First-principles data

[HSE03] Fe2InMn (space group Fm-3m, no. 225): net magnetic moment = 0.40 μB/atom
[PET-OMat-S (machine-learned potential)] Mg4Nb2PdAu5 (space group I4/mmm): bulk modulus = 107 GPa
[DFT (r2SCAN)] CsIr3Rb2S6 (space group Cm, no. 8), -2% biaxial strain in the (001) plane (remark: without LO-TO splitting): highest zone-center phonon frequency = 375 cm-1
[DFT-PBEsol] CHf2Zr (space group C2/m, no. 12): density of states within about 0.4 eV of the Fermi level = 0.829 states/eV per atom, highest zone-centre vibration of the computed cell = 605.0 cm⁻¹, energy of mixing from Zr3C and Hf3C in the Immm structure = 8.374 meV/atom
[DFT (r2SCAN)] Cu3Au-type Au3Pd: electron-phonon coupling constant λ = 0.133, electrons' mean free path at 300 K = 37.08 nm
[BLYP] rock-salt BaTe (space group Fm-3m), at 2 GPa: mean electron effective mass = 0.35 m_e
[DFT (r2SCAN)] Os4Si3Ge (space group R3): mean electron effective mass = 1.54 m_e
[SevenNet-0 (machine-learned potential)] N2SbSc4Te (space group P-6m2, no. 187): formation energy = -1.39 eV/atom
[hybrid DFT (HSE06)] AsIO2Pb (space group Cmcm, no. 63): calculated band gap = 2.75 eV
[DFT (r2SCAN)] silicon carbide (space group Imm2, no. 44), +0.75% biaxial strain in the (010) plane: energy relative to the unstrained cell = 1.839 meV/atom, mean in-plane stress, positive in tension = 3.637 GPa
[OFR2] VW (space group Pm-3m, no. 221): calculated band gap = 0.00 eV
[DFT-PBEsol] B20 nickel monosilicide, +2.4% uniaxial strain along [001]: volume = 11.2 Å³/atom; vs measured: unstrained NiSi (Pnma): volume 12.10 Å³/atom (diffraction)